Simulation summary

| formula | symmetry | case | functional | computed band gap [eV] | observed |
|---|---|---|---|---|---|
| CsBSe3 | P21/c | (001) surface, 11.8 Å film | PBE | 1.57 | - |
| Co(001) | Fm-3m | 19.3 Å thick layer | LDA | 0.00 | bulk Co (A1, Fm-3m): band gap = 0 eV (metallic, no gap) |
| ordered In0.4Ga0.6As(100) | C2 | 18.5 Å thick layer | PBE0@PBE | 2.01 | In0.4Ga0.6As (alloy, F-43m): band gap = 0.9 eV (polycrystal, direct, n-type, extrapolated to 0 K, optical absorption) |
| HfO2 | Pca21 | - | WC | 4.32 | HfO2 (phase not stated): band gap = 6.0 eV (gate oxide) |
| Al2CO | P-6m2 | (11-20) surface, 8.7 Å film | PBE | 2.22 | - |
| BaBiO2Cl | Cmcm | (100) surface, 8.7 Å film | r2SCANh | 2.72 | bulk BaBiO2Cl (Cmcm): band gap = 3.71 eV (powder, UV-vis diffuse reflectance) |
| RuO2 | P42/mnm | (001) surface, 7.7 Å film | PBEsol | 0.00 | bulk RuO2 (rutile, P42/mnm): band gap = 0 eV (metallic, no gap) |
| WSSe | Pm | - | optB88-vdW | 0.79 | WSSe (P3m1): optical gap = 1.89 eV (film, 1 layer, 4 K, reflectance contrast and photoluminescence) |
| rh-In2O3(0001) | - | 9.8 Å thick layer | HSE06@PBE | 2.64 | bulk In2O3 (corundum type, R-3c): band gap = 3.0 eV (approximate) |
| V6Bi3Sb | R3m | - | MS2 | 0.00 | - |
| ordered Mg0.75Cd0.25F2 | P2/m | - | r2SCAN | 5.58 | - |
| HfSn2Se6 | C2/m | sheet, layer count 2 | PBE0@PBE | 1.57 | - |